First-principles data

crystal  space group  theory  remark  result  measured
AgHf  P4/nmm, tetragonal  DFT (r2SCAN)  -  lattice parameter along the a axis 3.422 angstrom; lattice constant c 6.587 angstrom  -
HfAu3  Pmmn  SCAN  -  formation energy -0.6 eV per atom  -
alpha-iron(II) orthosilicate  -  hybrid DFT (HSE06)  -  volume per atom 11 A^3/atom  volume = 10.78 Å³/atom (296 K, diffraction)
Na2Ti6O13  C2/m  DFT (r2SCAN)  -  volume per atom 12 A^3/atom  volume = 12.20 Å³/atom (diffraction)
neodymium ditelluride  P4/nmm, tetragonal  vdW-DF3-opt2  -  formation energy -1.3 eV per atom  -
W5B21  P63/m  vdW-DF2  -  volume per atom 9 A^3/atom  -
Mn2Ti Laves phase  -  r2SCAN+rVV10  in its own antiferromagnetic order  net magnetization 0.0 μ_B/atom  -
Cd4As2I3  Pa-3  PBE+D3  -  volume per atom 31 A^3/atom  volume = 30.46 Å³/atom (diffraction)
ferrous chromite  Fd-3m, cubic  r2SCAN+rVV10  -  spin magnetic moment of Fe 3.22 μ_B; spin magnetic moment of Cr 2.42 μ_B  -
Ba3Gd2P4S16  Pbcn  optB88-vdW  -  lattice parameter along the a axis 19.176 angstrom; lattice parameter b 10.305 angstrom; lattice constant c 12.708 angstrom  a = 19.127, b = 10.28, c = 12.648 Å (293 K, diffraction, on the paper's own axes)
CrLiGe2O6  P21/c, monoclinic  rVV10  -  G_iso 55.4 GPa; polycrystalline elastic modulus E 141 GPa; orientation-averaged Poisson's ratio 0.274; elastic tensor component C11 186 GPa; elastic tensor component C12 81.6 GPa; elastic tensor component C13 69.6 GPa  -
Tl2SnS3  C2/m  PBE+D3  D3 may have made this false  lattice parameter along the a axis 23.278 angstrom; lattice parameter b 3.901 angstrom; lattice constant c 7.461 angstrom; β angle 95.39 deg  -